Calculated properties

HfS₂Se₂Sn (P2/m), isolated sheet, thickness 1 layer; PBE+D3(BJ); workfunction: 5.88 eV
NiSi₂Ti (100) (Pmn2₁), film thickness 7.6 Å; r²SCAN+rVV10; workfunction: 4.39 eV
C₃Ta₂Zr (001) (I4/mmm), film thickness 20.3 Å; LDA; workfunction: 3.79 eV
Fe₃Mn (010) (Cmmm), film thickness 3.9 Å; PBEsol (remark: doubtful); workfunction: 4.99 eV
CuNiTe₂, film, in (101̄0) orientation,, ~7 Å thick, outermost Te replaced by S; PBEsol; workfunction: 5.29 eV
WC-type NNb (112̄0), film thickness 10.3 Å; r²SCAN+SOC; workfunction: 4.11 eV; vs experiment: NNb (phase not stated): work function = 3.92 eV
LiNa₂O₆Rh₃ (010) (C2/m), film thickness 4.7 Å; r²SCAN; workfunction: 3.65 eV
Cu₃Ni (110) (Pmmm), film thickness 4.2 Å; PBE; workfunction: 4.91 eV
NbSe₂ (P6₃/mmc), isolated sheet, thickness 1 layer; r²SCAN; workfunction: 5.65 eV; vs experiment: NbSe2 (P63/mmc): work function = 5.9 eV
Nb2CP (P63/mmc), (11-20) surface, 6.5 Å film; r²SCAN; workfunction: 4.16 eV
S₄SnV (P2/m), isolated sheet, 2-layer stack; LDA; workfunction: 6.16 eV
AlGeY (010) (Cmcm), film thickness 20.6 Å; PBEsol; workfunction: 2.59 eV